DFT results

crystal; symmetry; functional; formation energy [eV/atom]; experimental value
Y3C; Immm; r2SCAN; -0.26; -
BiZr4Te3; P-6m2; r2SCAN+rVV10; -0.90; -
tetragonal Ga4GeSb2S; I-42m, No. 121; r2SCAN+rVV10; -0.24; -
CrB-type nickel monoboride; -; r2SCAN+rVV10; -0.26; formation enthalpy -46 kJ/mol (quoted from thermochemical reference data)
rhombohedral Cu5S4; R3m, No. 160; r2SCAN+rVV10; -0.23; -
tetragonal CaMg30TiO32; P4/mmm, No. 123; r2SCAN+U; -3.01; -
tetragonal Cu2GaBO4; I-4, No. 82; r2SCAN; -1.48; -
hexagonal Sn5W8O22; P63/m, No. 176; r2SCAN; -1.97; -
Pd2Al5; C2/c; r2SCAN; -0.53; -
B19 WIr; Pmma, No. 51; r2SCAN; -0.30; -
monoclinic Ag2HgSnSe3S; Cm, No. 8; HSE06+D3; -0.28; -
tetragonal Pb2HfTiO6; I4mm, No. 107; HSE06; -2.45; -
orthorhombic Ba2CdTe3; Pnma, No. 62; r2SCAN; -1.59; -
orthorhombic Ag2CdSiTe2Se2; Fmm2, No. 42; r2SCAN+rVV10; -0.28; -
SnSe15O32; Cm; HSE06+D3; -0.68; -
monoclinic Bi2GaO5; Cc, No. 9; HSE06; -1.26; -